Computed values

Within r2SCAN, NbMo3C2N2 (Pm) (-2.4% (010) biaxial strain) is found to have a volume of 10.2 Å³/atom.
CuAu-ordered CuInSe2 was studied in MACE-MPA-0+D3(BJ) (machine-learned potential), where its volume equals 24.4 Å³/atom. Experiment gives CuInSe2 (I-42d) a volume of 24.26 Å³/atom (diffraction).
HfNiSi4 (Amm2) (at 4 GPa) was studied in PBE, where its volume equals 14.1 Å³/atom.
GeSi2N4 (Imma) (-0.8% (001) biaxial strain) was studied in GFN1-xTB (tight binding), where its volume equals 9.3 Å³/atom.
Within PBE, SnGeSiO6 (P2) is found to have a volume of 17.7 Å³/atom.
the lead zirconium hafnium oxide Pb3ZrHf2O9 (P4/mmm) was studied in PBEsol, where its volume equals 14.1 Å³/atom.
Nb4CN3 (Cmmm) was studied in MACE-MPA-0 (machine-learned potential), where its volume equals 11.1 Å³/atom.
Within MACE-MPA-0 (machine-learned potential), the magnesium cobalt oxide MgCo4O8 (R3m) is found to have a volume of 10.5 Å³/atom.
the barium lanthanum niobium oxide Ba2LaNbO6 (C2/m) (-2% (001) biaxial strain) was studied in PBEsol, where its volume equals 15.6 Å³/atom. Measurements on unstrained Ba2LaNbO6 (C2/m) find a volume of 16.10 Å³/atom (diffraction).
Within PET-OMat-S (machine-learned potential), the yttrium scandium indium nitride YScIn2N4 (P2/m) is found to have a volume of 13.1 Å³/atom.
Within SevenNet-l3i5 (machine-learned potential), Pb4Sn2P2O13 (Imm2) is found to have a volume of 13.0 Å³/atom.
Within PBE, wurtzite SiC (hexagonal wurtzite as starting point) is found to have a volume of 10.6 Å³/atom. As measured, it has a volume of 10.34 Å³/atom (diffraction).
TiSiO4 (C2) (under 12 GPa pressure) was studied in PBE, where its volume equals 12.6 Å³/atom.
Within PBEsol, the Mg-Ag compound MgAg2 (Cmcm) (under 4 GPa pressure) is found to have a volume of 16.5 Å³/atom.
ordered Hf0.25Ti0.75O2 (P-4m2) was studied in PET-MAD-S 1.6 (machine-learned potential), where its volume equals 12.0 Å³/atom.
PbSi5Ge6 (P3m1) (+3% uniaxial deformation along [0001]) was studied in PBE, where its volume equals 23.8 Å³/atom.
Within SevenNet-l3i5 (machine-learned potential), the lithium gold sulfide LiAuS2 (C2/c) (remark: doubtful: it relaxed to a cell whose proportions differ from the given one's by over 8%) is found to have a volume of 18.8 Å³/atom.
Within PBEsol, the Mn-Fe-Pd-Pt compound MnFe2Pd4Pt5 (Pmm2) is found to have a volume of 14.3 Å³/atom.
the ruthenium gold aluminum boride Ru3AuAlB7 (Pm) (+2% (001) biaxial strain) was studied in PET-MAD-S 1.6 (machine-learned potential), where its volume equals 10.3 Å³/atom.
Within r2SCAN, ordered In0.75Ga0.25As0.5Sb0.5 (Cm) (+2.4% (010) biaxial strain) is found to have a volume of 31.3 Å³/atom.
ordered GaSe0.25S0.75 (P3m1) was studied in PET-OMat-S+D3(BJ) (machine-learned potential), where its volume equals 22.2 Å³/atom.
Within LDA, the tantalum niobium carbide TaNbC (P2/m) is found to have a volume of 13.5 Å³/atom.
Within PBEsol, In2GaYN4 (Pm) is found to have a volume of 14.8 Å³/atom.
Within SevenNet-0+D3(BJ) (machine-learned potential), ordered Sc0.5Ga0.5N (R-3m) is found to have a volume of 10.4 Å³/atom.
Within PBE, TiNbSi4 (Amm2) (-4.5% biaxial strain in the (001) plane) is found to have a volume of 14.0 Å³/atom.
Al4Sb3P (P-43m) (P-42m order) was studied in SevenNet-0 (machine-learned potential), where its volume equals 27.4 Å³/atom.
ordered In0.5Sc0.25Al0.25N (R3m) was studied in PET-OMat-S (machine-learned potential), where its volume equals 11.5 Å³/atom.
ordered AlP0.5As0.25Sb0.25 (R3m) was studied in PBE, where its volume equals 23.7 Å³/atom.
rock-salt LaS (under 3 GPa pressure) was studied in PBEsol, where its volume equals 23.7 Å³/atom. When LaS (Fm-3m) at ambient pressure is measured, the volume is 25.08 Å³/atom (diffraction).
Within LDA, CoFe (Cmmm) is found to have a volume of 10.5 Å³/atom. In experiments on CoFe (Pm-3m), the volume is 11.66 Å³/atom (diffraction).
TaNbCN (P4/mmm) was studied in MACE-MPA-0 (machine-learned potential), where its volume equals 11.1 Å³/atom.
Rh6B2Sn5 (P-62m) (+1.6% uniaxial deformation along [11-20]) was studied in PBEsol, where its volume equals 16.1 Å³/atom. In experiments on unstrained Rh6B2Sn5 (P-62m), the volume is 15.92 Å³/atom (diffraction).